Task: estimate the r²SCAN result for half-Heusler HfNiSn in F-43m (remark: another defect is cheaper).
Answer: minimum anti-site pair energy 4.81 eV

Task: estimate the r²SCAN result for CuInSiS4 in I-4.
Answer: modulus of elasticity in shear 24 GPa and modulus of elasticity in tension 61 GPa

Q: What does r²SCAN give for RbB3O5 in P212121?
A: The cell volume per atom is 12 Å³/atom.
As measured, it has a volume of 12.75 Å³/atom (diffraction).

Task: estimate the derived from HSE06, and from the study of self-trapping (r2SCAN, with the carrier's self-interaction removed), with any spin-orbit correction result for InMg2CuS4 in I-42m.
Answer: calculated conduction band minimum relative to the small hole polaron level, with any spin-orbit correction to Eg 2.17 eV